Calculated properties

Crystal, Space group, Case, Theory, Atomic volume [Å³ per atom], expt.
cubic MoPbO₄, No. 198, -, GAM, 18.2, MoPbO4 (I41/a): volume = 14.90 Å³/atom (diffraction)
hexagonal ScHf₃Zr₂, No. 189, -, r2SCAN, 22.9, -
rhombohedral ScInAl₂N₄, No. 166, under 5 GPa, SCAN, 9.9, -
Sc6As3Te2Se, C2/m, -, PET-MAD-S 1.6 (machine-learned potential), 22.1, -
trigonal SrLaZn₂Si₂, No. 164, -, LDA, 21.8, -
cubic LiYPtSn, No. 216, -, rMS-RPBEl, 18.8, -
tetragonal Cs₂PbCl₂At₂, No. 139, under 6 GPa, PET-MAD-S 1.6 (machine-learned potential), 36.3, -
orthorhombic Cu₂RhAl₃, No. 65, -, r2SCAN+rVV10, 12.9, -